DFT results

Task: estimate the GGA-PBEsol result for a (10-10)-oriented Al3NbTi2 surface (P-3m1) (film thickness 3.9 Å).
Answer: average nearest-neighbour interatomic distance 2.669 Å, film thickness measured between the outermost atomic centers 2.717 Å and shortest interatomic contact 2.641 Å

Q: What does GGA-PBEsol give for neutral C_Si in Si4Ge3C (P-43m) (simulation box of 64 atoms)?
A: The density of states within about 0.4 eV of the Fermi energy is 0.130 states/eV per atom.

Q: What does vdW-DF-C09 give for a sheet of GeBi2Se2Te2 (R3m) (1 layer)?
A: The E_form is -0.2 eV per atom.

In experiments on the (110) surface of GaAs (F-43m), the ionisation energy is 5.4 eV (single crystal, (110) face, cleaved surface, photoelectric yield spectra).
Q: What does GGA-PBE give for a (110)-oriented gallium arsenide surface (film thickness 6.1 Å)?
A: The IP is 5.0 eV.

Q: What does GGA-PBE give for RbAu (Pm-3m)?
A: The theoretical direct band gap is 1.846 eV.

Q: What does revPBE give for a (001)-oriented MoW2Si6 surface (C2/m) (film thickness 8.9 Å)?
A: The density of states within about 0.2 eV of the Fermi energy is 0.486 states/eV per atom.

Task: estimate the PW91 result for the (100) surface of Zr4TiC5 (C2/m) (4.7 Å film).
Answer: workfunction 3.2 eV

Q: What does GGA-PBE give for SnCuAg (I4/mmm)?
A: The cell volume per atom is 19 A^3/atom.

Task: estimate the r2SCAN meta-GGA result for ordered In0.4Al0.6Sb (Imm2).
Answer: E_form -0.2 eV per atom

In the lab, TaC (Fm-3m) shows a volume of 11.04 Å³/atom (diffraction).
Task: estimate the PET-MAD-S 1.6 (machine-learned potential) result for tantalum carbide (P6_3/mmc).
Answer: cell volume per atom 13 A^3/atom

Q: What does DFT-LDA give for ordered Si0.5Ge1.5N2O (P1)?
A: The cell volume per atom is 13 A^3/atom.

Task: estimate the rev-vdW-DF2 result for a (100)-oriented PbScY surface (I4/mmm) (film thickness 9.0 Å).
Answer: workfunction 3.6 eV

Q: What does WC give for a (110)-oriented zinc-blende aluminum phosphide surface (film thickness 9.7 Å)?
A: The electron affinity χ is 4.6 eV.

Q: What does rev-vdW-DF2 give for neutral H_i in trigonal tellurium (27-atom simulation cell, +1.6% equibiaxial strain parallel to (0001))?
A: The largest host-atom relaxation distance is 0.454 Å.

Measurements on bulk HfO2 (phase not stated) find a band gap of 5.8 eV (approximate value).
Q: What does r²SCAN+D3(BJ)-ATM give for a (100)-oriented hafnium oxide surface (P4_2/nmc) (film thickness 14.4 Å)?
A: The theoretical bandgap energy is 4.4 eV.

Task: estimate the DFT-LDA result for a (010)-oriented LuLa3O6 surface (Cm) (film thickness 7.7 Å).
Answer: electron affinity χ 1.5 eV